DFT results

formula, symmetry, case, theory, remark, maximum zone-center phonon frequency (no LO-TO splitting) [cm⁻¹], experiment
ordered Ge0.5Si0.5O2, #65, ε_biax = +1% in the (001) plane, PET-OMat-S (machine-learned potential), without LO-TO splitting, 821, -
RbMg2AsSe, #119, -, PBE+D3(BJ), without LO-TO splitting, 320, -
trigonal Se, -, under +4.5% shear between [1-100] and [0001], DFT (LDA), without LO-TO splitting, 203, "unstrained Se (trigonal, P3121): highest zone-centre phonon 237 cm⁻¹ (A1 mode, Raman scattering)"
PtRu2CoSi4, #6, -, SevenNet-0 (machine-learned potential), without LO-TO splitting, 368, -
GaAl2, #164, "(0001) biaxial strain, ε_∥ = +2.4%, ε_⊥ = 0", DFT (LDA), without LO-TO splitting, 253, -
ordered VSe0.5S0.5, #187, -, PET-OMat-S (machine-learned potential), without LO-TO splitting, 332, -
Al2NP, #160, "+2% [1-100] uniaxial strain, lateral dimensions fixed", PET-MAD-S 1.6 (machine-learned potential), without LO-TO splitting, 667, -
Al2O3, R3m, -2% biaxial strain in the (0001) plane, PET-OMAD-S (machine-learned potential), without LO-TO splitting, 949, "unstrained Al2O3 (corundum, R-3c): highest zone-centre phonon 751 cm⁻¹ (ceramic, Raman backscattering)"
S, #152, -, PBE+D3, without LO-TO splitting, 472, "S (orthorhombic S8, Fddd): highest zone-centre phonon 470 cm⁻¹ (powder, Raman)"
MoAs, #109, in the TaAs lattice, PET-MAD-S 1.6 (machine-learned potential), without LO-TO splitting, 248, -
cubic LaAlO3, Pm-3m, "+2.25% biaxial strain in the (001) plane, other dimensions held", BLYP+D4, without LO-TO splitting, 643, -
Mg3S2Se, #187, -, DFT-PBEsol, without LO-TO splitting, 376, -
C, #227, -, DFT (LDA), without LO-TO splitting, 1324, "highest zone-centre phonon 1332 cm⁻¹ (diamond, single crystal, T2g, Raman)"
ordered Hg0.5Zn0.5S, #186, -, Stillinger-Weber (force field), without LO-TO splitting, 450, -
ordered In0.5Ga1.5O3, #146, -, PET-OMAD-S (machine-learned potential), without LO-TO splitting, 644, -
LiCaSb, P4/nmm, "+3% biaxial strain in the (001) plane, other dimensions held", PET-OMat-S+D3(BJ) (machine-learned potential), without LO-TO splitting, 372, -
KIn2CSb, #99, -, PET-OMat-S (machine-learned potential), without LO-TO splitting, 350, -
rutile SnO2, -, uniaxially strained by +1.5% along [001], SevenNet-0 (machine-learned potential), without LO-TO splitting, 696, "unstrained SnO2 (rutile, P42/mnm): highest zone-centre phonon 782 cm⁻¹ (single crystal, B2g, Raman active)"
ordered Ta0.5Nb0.5N, #25, -, DFT-PBEsol, without LO-TO splitting, 588, -
KMgScN2, #115, -, AM05, without LO-TO splitting, 507, -
ordered W0.5Mo0.5Se2, -, "isolated sheet, +2% in-plane biaxial strain", PET-MAD-S 1.6 (machine-learned potential), without LO-TO splitting, 333, -
wurtzite AlN, P63mc, "-2.4% biaxial strain in the (10-10) plane, other dimensions held", DFT-PBE, without LO-TO splitting, 748, "AlN (F-43m): highest zone-centre phonon 646 cm⁻¹ (film, infrared spectroscopic ellipsometry)"
ordered K0.5Na0.5Cl, #164, ε_biax = -0.75% in the (0001) plane, DFT-PBE, without LO-TO splitting, 198, -
In3GaN3As, P3m1, "+2% biaxial strain in the (11-20) plane, other dimensions held", DFT-PBEsol, without LO-TO splitting, 523, -
fluorite-type NiSi2, -, -, GFN1-xTB (tight binding), without LO-TO splitting, 186, -
ordered Mg0.5Zn0.5Se, #186, -, PBEsol+D3(BJ), without LO-TO splitting, 347, -
CoPd3SiGe3, #6, -, MACE-MPA-0 (machine-learned potential), without LO-TO splitting, 274, -
SnSi5Ge6, C2, +2% biaxial strain in the (010) plane, DFT-PBEsol, without LO-TO splitting, 386, -
Li2CdPd, #225, in the Li2CdPb lattice, PET-OMat-S (machine-learned potential), without LO-TO splitting, 257, -
BaCaTi2O6, #160, -, DFT-r2SCAN, without LO-TO splitting, 822, -
2H-InAs, -, ε_biax = -1.2% in the (11-20) plane, DFT (LDA), without LO-TO splitting, 220, "InAs (P63mc): highest zone-centre phonon 217.2 cm⁻¹ (nanostructure, 78 K, Raman scattering)"
Cs2LiGaH4F2, #12, -, DFT-PBEsol, without LO-TO splitting, 1492, -